With optB86b-vdW, we obtain for tetragonal SnAlAuS4 (I-4, No. 82) a mean electron mass of 0.19 electron masses.

Calculations on orthorhombic SnPt2Sr2 (Immm, No. 71) with OFR2 yield a density of states within about 0.2 eV of the Fermi level of 0.534 states/eV per atom.

Calculations on monoclinic RuNi3Nb8 (C2/m, No. 12) with N12 yield a computed band gap of 0.00 eV.

With r2SCAN, we obtain for GaAlPSb (Pmm2) (remark: without LO-TO splitting) a top optical phonon of 397 cm⁻¹.

Calculations on orthorhombic Mg3HgS2Se2 (Pmm2, No. 25) with HSE06 yield a computed smallest direct gap of 2.333 eV.

With PBEsol, we obtain for GaAl2N3 (I-4m2) a lowest optical phonon at the zone centre (negative if imaginary) of 210.6 cm⁻¹, a mean lattice thermal conductivity at 300 K of 118.5 W/(m K), a lattice thermal conductivity across the c axis at 300 K of 142.1 W/(m K) and a mean lattice thermal conductivity at 300 K with a single isotope of each element of 124.0 W/(m K).

With HSEsol, we obtain for Nd2AuZnSi2 (P-6m2) a volume of 22.2 Å³ per atom.

With WC, we obtain for monoclinic LaTe2 (C2/m, No. 12) a computed smallest direct gap of 0.942 eV.

Calculations on wurtzite BeO (P6_3mc, No. 186) (+2.25% shear, axes [1-100] and [11-20]) with HSE06 yield a computed smallest direct gap of 9.550 eV. When unstrained BeO (P63mc) is measured, the band gap is 10.5 eV (300 K, average over anisotropy).

With MS-PBEl, we obtain for tetragonal ordered SrS0.25Se0.75 (P4/mmm, No. 123) a computed band gap of 2.78 eV.

Calculations on orthorhombic VTi2Ge2Si4 (C222, No. 21) with PBEsol yield a density of states within about 0.2 eV of the Fermi level of 0.351 states/eV per atom, a shear modulus (Hill average) of 128.9 GPa, a Young's modulus (Hill average) of 302.5 GPa, a Poisson's ratio (Hill average) of 0.173, a longitudinal speed of sound in a polycrystal of 7.794 km/s and a transverse speed of sound in a polycrystal of 4.900 km/s.

Calculations on rhombohedral KSbTe2 (R3m, No. 160) with PBEsol (remark: doubtful) yield a mean electronic relative permittivity of 13.65, a mean lattice thermal conductivity at 300 K of 1.533 W/(m K), a lattice thermal conductivity across the c axis at 300 K of 1.758 W/(m K), a lattice thermal conductivity along the c axis at 300 K of 1.083 W/(m K), a mean lattice thermal conductivity at 300 K with a single isotope of each element of 1.544 W/(m K) and a long-wavelength refractive index (mean over directions) of 3.695.

With r2SCAN, we obtain for tetragonal V3Zr3C5N (P4/mmm, No. 123) a density of states within about 0.4 eV of the Fermi level of 0.430 states/eV per atom and a largest spin moment on one atom of 1.388 μB.

Calculations on triclinic Tl4H4Te3Se (P1, No. 1) with N12 (remark: doubtful: it includes the strain energy of another functional's geometry) yield an energy of formation of 0.00 eV per atom.

Calculations on trigonal SnGa2Ni2 (P-3m1, No. 164) (ε_biax = -4.5% in the (0001) plane, all other strains zero) with LDA yield a density of states within about 0.2 eV of the Fermi level of 0.228 states/eV per atom, an energy relative to the unstrained cell of 64.32 meV/atom and a mean in-plane stress, positive in tension of -17.67 GPa.

With LDA+U, we obtain for tetragonal MoSrO4 a lowest optical phonon at the zone centre (negative if imaginary) of 86.58 cm⁻¹, a mean electronic relative permittivity of 3.892, a long-wavelength refractive index (mean over directions) of 1.973 and a birefringence (extraordinary less ordinary index) of 0.013. In the lab, MoSrO4 (I41/a) shows a refractive index of 1.94 (scheelite, single crystal).

With PBEsol, we obtain for trigonal Ir2HfSc2 (P-3m1, No. 164) (+0.75% uniaxial deformation along [11-20]) a lowest optical phonon at the zone centre (negative if imaginary) of 120.3 cm⁻¹.

With MACE-MPA-0 (machine-learned potential), we obtain for trigonal SnGeSi (P-3m1, No. 164) an energy of formation of 0.09 eV per atom.

Calculations on orthorhombic NiNbTa (Ima2, No. 46) with SevenNet-0 (machine-learned potential) yield a shear modulus (Hill average) of 35.40 GPa, a Young's modulus (Hill average) of 100.6 GPa, a Poisson's ratio (Hill average) of 0.420, a longitudinal speed of sound in a polycrystal of 4.706 km/s, a transverse speed of sound in a polycrystal of 1.746 km/s and an elastic Debye temperature of 234.9 K.

Calculations on NiTa7 (P4/mmm) (on the lattice of TiTa7) with PBEsol (remark: without LO-TO splitting) yield a top optical phonon of 178 cm⁻¹.

With HSE06, we obtain for orthorhombic MgCu2SiSe2Te2 (Fmm2, No. 42) a volume of 25.0 Å³ per atom.

With rMS-RPBEl, we obtain for tetragonal Si5CGe4 (I-4m2, No. 119) (at p = 12 GPa) a computed band gap of 0.00 eV.

With LDA, we obtain for monoclinic ordered Mg0.75Zn0.25Se (Cm, No. 8) a computed band gap of 1.88 eV.

With HSE06, we obtain for trigonal Pd2RaBaO6 (P3m1, No. 156) a lowest optical phonon at the zone centre (negative if imaginary) of 68.58 cm⁻¹.

With LDA, we obtain for rhombohedral Al3ScInN5 (R3m, No. 160) a mean electron mass of 0.31 electron masses.

With r²SCAN+D3(BJ), we obtain for Rb5AuO2Te (P4/mmm) (on the lattice of K5AuO2Te) a computed smallest direct gap of 1.442 eV.

Calculations on tetragonal Au4Si (I-42m, No. 121) (-3% uniaxial deformation along [110]) with r2SCAN yield a mean transverse strain of 1.269 %.

With HSE06, we obtain for MoPtCu (P-6m2) an energy of formation of -0.07 eV per atom.

With r2SCAN, we obtain for tetragonal CdMgSi2As4 (I-4, No. 82) (uniaxial [110] strain of +2.4%, laterally clamped) a lowest optical phonon at the zone centre (negative if imaginary) of 66.59 cm⁻¹, a mean electronic relative permittivity of 10.11 and a long-wavelength refractive index (mean over directions) of 3.180.

Calculations on orthorhombic Pb2Y (Cmcm, No. 63) (ε_biax = -0.75% in the (100) plane) with PBEsol yield a volume of 27.3 Å³ per atom. In the lab, unstrained Pb2Y (Cmcm) shows a volume of 27.77 Å³/atom (diffraction).

With r2SCAN, we obtain for triclinic GaInCu2Se3S (P1, No. 1) an energy of formation of -0.59 eV per atom.

With PBEsol, we obtain for rhombohedral AuPd2Sr (R-3m, No. 166) an energy of formation of -0.46 eV per atom.